formula & symmetry & system & observed & functional & result \\
\hline
hexagonal LaPt$_2$B & P6$_2$22 & (0001)-plane biaxial strain: +3% & unstrained LaPt2B (P6222): a = 5.522, c = 7.898 Å (diffraction) & DFT (PBE) & cell parameter a 5.730 Å; lattice constant c 7.675 Å; ρ$_{calc}$ 12.32 g/cm^3; average distance from each atom to its closest neighbor 2.387 Å; minimum distance from La to its nearest neighbors 3.089 Å; maximum distance from La to its first-shell neighbors 3.455 Å \\
nevskite (bismuth monoselenide) & - & - & a = 5.99 Å (298 K), density = 8.4 g/cm³ (hexagonal) & PBE+D3(BJ) & cell parameter a 4.217 Å; lattice constant c 22.61 Å; ρ$_{calc}$ 8.238 g/cm^3; average distance from each atom to its closest neighbor 2.933 Å \\